{"formula": "hexagonal zinc monoselenide", "case": "+2% biaxial strain in the (0001) plane", "expt.": "unstrained ZnSe (P63mc): band gap = 2.87 eV (single crystal, 15 K, optical transmission)", "xc": "HSE06", "calculated widest gap in the density of states around EF [eV]": 2.177, "calculated E_LUMO − E_HOMO [eV]": 2.177}
{"formula": "ordered Ge0.5Si2.5N4", "sg": "#6", "xc": "LDA", "calculated widest gap in the density of states around EF [eV]": 3.967, "calculated E_LUMO − E_HOMO [eV]": 3.967}
{"formula": "GeC", "sg": "R3m", "case": "neutral C vacancy (site 5 of 5), 30-atom cell", "xc": "PBEsol", "calculated widest gap in the density of states around EF [eV]": 0.501, "calculated E_LUMO − E_HOMO [eV]": 0.000}
{"formula": "Sb2SeTe2", "sg": "#160", "case": "titanium-on-antimony substitution (next to 3 Se and 3 Te), substituted fraction x = 1/14", "expt.": "undoped Sb2SeTe2 (alloy, R-3m): band gap = 0.24 eV (300 K, infrared transmission)", "xc": "PBE0", "remark": "doubtful: the k-points may have missed a band edge, or a crossing of bands", "calculated widest gap in the density of states around EF [eV]": 1.402, "calculated E_LUMO − E_HOMO [eV]": 1.402}